Computed values

Formula & Symmetry & System & Method & Remark & Result & expt. \\
\hline
Ba₄Ga₃In₃Si₂ & Imm2 & - & r2SCAN+SOC & - & volume 30.7 Å³/atom & - \\
GaMg₂Pd₂ & Immm & - & r²SCAN & - & volume 17.3 Å³/atom & - \\
Co4Al3Si & P4/mmm & - & PBEsol & - & elastic constant C13 157.8 GPa; elastic constant C33 266.8 GPa; elastic constant C44 145.3 GPa; largest spin moment on one atom 0.465 μB; Poisson's ratio (Hill average) 0.273; longitudinal speed of sound in a polycrystal 7.292 km/s & - \\
Ta3Te & Pm-3n & - & SevenNet-l3i5 (machine-learned potential) & - & longitudinal speed of sound in a polycrystal 4.271 km/s; transverse speed of sound in a polycrystal 2.114 km/s; elastic Debye temperature 267.8 K & - \\
CrFe2Ir9 & P-3m1 & - & HSE06 & - & net magnetic moment 0.74 μB/atom & - \\
NiAs-type CrTe & - & - & BEEF-vdW & - & volume 24.4 Å³/atom & volume 21.31 Å³/atom (diffraction) \\
As₂AuIn₃Te₂ & P4̄m2 & - & PET-OMat-S (machine-learned potential) & - & lowest optical phonon at the zone centre (negative if imaginary) 23.57 cm⁻¹ & - \\
Ba2PdCuP2 & Amm2 & - & r2SCAN+SOC & doubtful & density of states within about 0.4 eV of the Fermi level 0.290 states/eV per atom & - \\
BHfRu₃ & Pm3̄m & - & LDA & without LO-TO splitting & highest zone-center phonon frequency 685 cm-1 & - \\
ordered Sn₀.₅Ge₀.₅O₂ & Pmmm & +3% axial strain in the [100] direction & HSE06 & - & longest distance from Sn to its first shell of neighbours 2.057 Å; mean transverse strain -1.062 % & - \\
GaIr₂Zr & P4/mmm & - & PBEsol & - & elastic constant C33 358.3 GPa; elastic constant C44 66.36 GPa; Drude plasma energy (mean over directions) 4.771 eV; Drude plasma energy (in the basal plane) 3.093 eV; Drude plasma energy (along c) 7.011 eV; resistivity times mean free path, ρλ (mean over directions) 13.91 10⁻¹⁶ Ω m² & - \\
AlCu₂InTe₄ & I4̄2m & - & PBEsol & - & hole mass (harmonic mean over directions) 0.121 m_e; shear modulus (Hill average) 23.01 GPa; Young's modulus (Hill average) 60.52 GPa; elastic constant C11 73.19 GPa; elastic constant C12 44.95 GPa & - \\
K3InCl6 & R-3 & - & r²SCAN & - & mean electron effective mass 0.75 m_e & - \\
Rh₄V & I4/m & - & rMS-RPBEl & - & volume 13.6 Å³/atom & - \\
ZrPt2S2Se4 & P3m1 & +1.5% shear strain between [11-20] and [1-100] & HSE06+D3(BJ) & - & density of states within about 0.2 eV of the Fermi level 0.102 states/eV per atom; energy relative to the unstrained cell 0.923 meV/atom; shear stress 0.991 GPa & - \\
Be₂MgP₂ & P3̄m1 & - & HSE06 & - & calculated band gap 1.30 eV & - \\
AuCuPd₂V₆ & Amm2 & -1% axial strain in the [001] direction & optB86b-vdW & - & density of states within about 0.2 eV of the Fermi level 0.876 states/eV per atom & - \\
Ag₂BrH₆IN₂ & Pm & - & MACE-MPA-0 (machine-learned potential) & - & volume 18.1 Å³/atom & - \\
Cd₂Hg₂SSe₃ & Pm & - & PBEsol & - & transverse speed of sound in a polycrystal 1.467 km/s; elastic Debye temperature 163.0 K & - \\
N₂OTaY & Pmc2₁ & - & r²SCAN & without LO-TO splitting & highest zone-center phonon frequency 933 cm-1 & - \\
MoPt₂ & I4/mmm & - & HSE06 & without LO-TO splitting & highest zone-center phonon frequency 177 cm-1 & - \\
AsSSc & P4/nmm & - & HSE06 & - & calculated band gap 0.00 eV & - \\
AlFeGa & Fdd2 & - & SOGGA & - & bulk modulus 164 GPa & - \\
L12 Au₃Pt & - & - & HSE12 & - & calculated band gap 0.00 eV & - \\